Calculations on Ag2CrO4 (Pnma) with HSE06 yield a volume of 14.5 Å3/atom. Experimentally, Ag2CrO4 (Pnma) has a volume of 13.99 Å³/atom (diffraction). Calculations on SnAsSe (Pnna) with HSE06+D3 yield a formation enthalpy of -0.22 eV/atom.